Simulation summary

With PBEsol, we obtain for neutral $\mathrm{V_{N}}$ (site 1 of 4) in Ga1 In3 N4 (P3m1, No. 156) (simulation box of 32 atoms) (remark: doubtful) a net spin magnetic moment per cell of 0.210 μB and a largest single-site spin moment (m$_{max}$) of 0.014 μB. Calculations on Ge2 O8 Si1 Sn1 (Cmm2, No. 35) with PBE yield a unit-cell parameter a of 6.313 angstrom, a lattice parameter b of 6.433 angstrom and a c-axis lattice parameter of 5.899 angstrom. Calculations on $\mathrm{Al_{Ge}}$ (site 6 of 7) in C1 Ge7 (Cm, No. 8) (14.3% Al-doped) with MS2 (remark: doubtful) yield an average DOS within approximately ±0.4 eV of the Fermi level of 0.123 states/eV per atom. With PBEsol, we obtain for a (111) slab of auricupride (AuCu$_{3}$) (film thickness 12.9 Å) a surface energy σ of 1.42 J m⁻². With r2SCAN+D4, we obtain for the (110) Ag2 Cd1 Li1 surface (Fm$\bar{3}$m, No. 225) (film thickness 9.1 Å) (remark: doubtful) an average DOS within approximately ±0.2 eV of the Fermi level of 0.391 states/eV per atom. Measurements on bulk ZnO (wurtzite, P63mc) find a band gap of 3.4 eV (300 K). Calculations on the (001) rock-salt ZnO surface (Fm$\bar{3}$m, No. 225) (film thickness 10.8 Å) with HSE06@PBE yield a theoretical band gap of 2.33 eV. With PET-OMAD-S (machine-learned potential), we obtain for the (100) As1 Ta1 surface (I4$_{1}$md, No. 109) (film thickness 6.9 Å) a surface energy σ of 2.35 J m⁻². Calculations on a neutral Ta vacancy in TiTaSi4 (Amm2) (30-atom cell, from the pure elements) with PBEsol yield a formation energy E$_{f}$ of 1.16 eV. With PBE, we obtain for the (110) Ir surface (film thickness 8.2 Å) a surface energy σ of 2.91 J m⁻². Calculations on Cd4Te3Se (P-43m) with PBE yield a theoretical band gap of 0.54 eV. With PET-OMat-S (machine-learned potential), we obtain for AuAlC2N4 (C2/m) a lowest q = 0 optical phonon frequency ν$_{opt}$ (minus sign if imaginary) of 117.3 1/cm. Calculations on the (11$\bar{2}$0) Ga2 In1 Sb3 surface (P3m1, No. 156) (film thickness 8.8 Å) with PBEsol yield a mean NN distance of 2.669 angstrom, a slab thickness d between the centres of the outermost atoms of 7.629 angstrom and a shortest interatomic distance of 2.630 angstrom. With PBEsol, we obtain for Mg1 O4 Sn2 Zn1 (Cmmm, No. 65) an average DOS within approximately ±0.4 eV of the Fermi level of 0.159 states/eV per atom. Calculations on the (0001) surface of TiW2 (P-3m1) (16.5 Å film) with PBE yield a vacuum work function of 4.04 eV. Calculations on the (001) rock-salt HfN surface (film thickness 8.9 Å) with LDA yield a surface energy σ of 1.96 J m⁻². Calculations on $\mathrm{Ta_{V}}$ in Co1 Si1 V1 (I$\bar{4}$m2, No. 119) (at a (001) biaxial strain of -1% (ordered structure's axes), site fraction 1/8) with PBE yield a theoretical widest DOS gap near the Fermi level E$_{F}$ of 0.498 eV and a theoretical energy gap between occupied and unoccupied states of 0.498 eV. With PBEsol, we obtain for Al2 Ga5 In1 P6 Sb2 (Fmm2, No. 42) an electron effective mass of 0.11 mₑ. Calculations on the (11-20) surface of SiGe (P3m1) (5.9 Å film, hydrogen-capped) with HSE06@PBE yield a CBM depth below vacuum of 2.96 eV. In experiments on bulk Cd2 Se3 Zn1 (alloy, P63mc), the band gap is 1.99 eV (295 K, photoluminescence). Calculations on the (100) Cd2 Se3 Zn1 surface (I$\bar{4}$m2, No. 119) (film thickness 8.5 Å) with PBE+D3(BJ) yield a theoretical band gap of 1.61 eV. With AM05, we obtain for $\mathrm{Te_{I}}$ in F4 I1 K1 (Fmmm, No. 69) (1 in every 4 substituted) a theoretical energy gap between occupied and unoccupied states of 0.976 eV. Calculations on neutral $\mathrm{V_{C}}$ (6-fold site) in rhombohedral Al$_{4}$C$_{3}$ (R$\bar{3}$m, No. 166) (simulation box of 28 atoms) with PBEsol yield a theoretical energy gap between occupied and unoccupied states of 0.000 eV. With PBEsol, we obtain for neutral $\mathrm{V_{Al}}$ (site 2 of 2) in Al1 Ga1 In1 N3 (P3m1, No. 156) (simulation box of 36 atoms) an avg. 1NN radial relaxation around the defect (+ outward, − inward) of 0.362 angstrom and a maximum host-atom displacement of 0.488 angstrom. Calculations on S4 Sn1 Ti1 (P$\bar{3}$m1, No. 164) (biaxially strained by -1.2% in the (0001) plane) with LDA yield a theoretical energy gap between occupied and unoccupied states of 0.119 eV. With LDA, we obtain for Al4 As5 Ga4 N2 P1 (Cm, No. 8) (remark: doubtful: it includes the strain energy of another functional's geometry) a formation enthalpy of -0.46 eV per atom. When V2O3 (R-3c) is measured, the volume is 9.88 Å³/atom (diffraction). Calculations on rhombohedral V$_{2}$O$_{3}$ with SevenNet-l3i5 (machine-learned potential) (remark: doubtful: it relaxed to a cell whose proportions differ from the given one's by over 8%) yield an average volume per atom of 10.7 Å³ per atom. Calculations on the (100) surface of LuNaSSe (I41md) (11.2 Å film) with PBE yield a CBM depth below vacuum of 2.83 eV. As measured, RbBr (Fm-3m) has a band gap of 7.7 eV (single crystal). With LDA, we obtain for rock-salt RbBr (Fm-3m) a theoretical band gap of 4.31 eV. With PBEsol, we obtain for the (100) O4 Si1 Sn1 surface (I$\bar{4}$, No. 82) (film thickness 10.5 Å) a surface energy σ of 0.62 J m⁻². With MS2, we obtain for a sheet of Hf3S4Se2 an ionization energy of 6.04 eV. Calculations on O4 Sc1 Ta1 (I$\bar{4}$m2, No. 119) with PBE0 yield a theoretical band gap of 4.99 eV. Calculations on C1 Si7 (P$\bar{4}$3m, No. 215) with PBE+D3(BJ) yield an average DOS within approximately ±0.4 eV of the Fermi level of 0.086 states/eV per atom. Calculations on BaSnF4 (P4/nmm) with HSE06@PBE yield a theoretical band gap of 4.46 eV.